CaIn₃Zn (No. 107) / SevenNet-0 (machine-learned potential) / average volume per atom 26 Å³/atom
HfSi (No. 216) / DFT-PBEsol / average volume per atom 27 Å³/atom [measured: HfSi (Pnma): volume 16.97 Å³/atom (diffraction)]
MgAg2GeSe4 (I-4) / r2SCAN+D3(BJ)-ATM / average volume per atom 25 Å³/atom
ordered Cs₀.₅Rb₀.₅SrP (No. 99) / LC-ωPBE / average volume per atom 37 Å³/atom
ordered PdNi₂Zn₀.₅Cd₂.₅ (No. 139), at 3 GPa / DFT-HSE06 / average volume per atom 15 Å³/atom
BaGa₂Se₄ (No. 66) / BEEF-vdW / average volume per atom 31 Å³/atom
ordered CuGa₀.₅Al₀.₅Se₂ (No. 82) / PET-OMAD-S (machine-learned potential) / average volume per atom 21 Å³/atom
HfCuRhIn (No. 216) / DFT-r2SCAN / average volume per atom 17 Å³/atom
AgAlSiTe₄ (No. 82) / DFT-r2SCAN / average volume per atom 31 Å³/atom
PdNi₂Ga (No. 123), biaxial ε_∥ = -1.6%, (110) plane / DFT-r2SCAN / average volume per atom 12 Å³/atom
D022 NbAl₃, uniaxial strain ε = -1% along [100] / revTPSS / average volume per atom 16 Å³/atom
RhAlBr₆ (No. 5) / rVV10 / average volume per atom 27 Å³/atom
vacancy-ordered double perovskite Rb₂TiCl₆ / MS1 / average volume per atom 29 Å³/atom [measured: volume 27.13 Å³/atom (diffraction)]
AlInGa₄P₂As₄ (No. 21) / DFT-HSE06 / average volume per atom 23 Å³/atom
Ag2CdZrS4 (I-42m), -1.5% biaxial strain in the (100) plane / vdW-DF-C09 / average volume per atom 24 Å³/atom
Ta₂Ru₃ (No. 69) / DFT-r2SCAN / average volume per atom 16 Å³/atom